First-principles data

| formula | symmetry | theory | volume per atom [Å3/atom] | experiment |
|---|---|---|---|---|
| NiMnAs$_{2}$ | P$\bar{3}$m1, no. 164 | DFT (r2SCAN) | 15 | - |
| Mg6Ni8Zn8Ge7 | Fm-3m | DFT (r2SCAN) | 15 | - |
| BeCl$_{2}$ (beryllium chloride) | I$\bar{4}$3d, no. 220 | DFT (r2SCAN) | 24 | BeCl2 (Ibam): volume 22.58 Å³/atom (diffraction) |
| Co$_{5}$Fe$_{4}$Ge$_{3}$ | I$\bar{4}$m2, no. 119 | DFT (r2SCAN) | 12 | - |
| VCaO$_{3}$ | C2/c, no. 15 | DFT (r2SCAN) | 13 | - |
| Sn2(BO3)Br | P-3c1 | DFT (PBE) | 20 | - |
| PbSeO3 | Ama2 | DFT (PBE) | 17 | PbSeO3 (P21/m): volume 15.93 Å³/atom (diffraction) |
| EuGaSi | P-6m2 | DFT (r2SCAN) | 22 | - |
| SnZnCa | P6$_{3}$mc, no. 186 | DFT (r2SCAN) | 24 | volume 23.86 Å³/atom (diffraction) |
| InCu$_{2}$NaI$_{6}$ | C2, no. 5 | r²SCAN+rVV10 | 34 | - |
| Lu$_{2}$BaF$_{8}$ | I222, no. 23 | DFT (PBE) | 14 | - |
| Hf$_{2}$YbCaO$_{6}$ | Pmn2$_{1}$, no. 31 | r²SCANh | 13 | - |
| Sn$_{2}$ZnSb$_{2}$ | P$\bar{3}$m1, no. 164 | DFT (r2SCAN) | 27 | - |
| MgBr$_{2}$·2H$_{2}$O | C2/m, no. 12 | DFT (PBE) | 16 | - |
| CuTi$_{5}$P$_{3}$ | Amm2, no. 38 | DFT (PBEsol) | 14 | - |
| Co4Be3P | P4/mmm | DFT (r2SCAN) | 9 | - |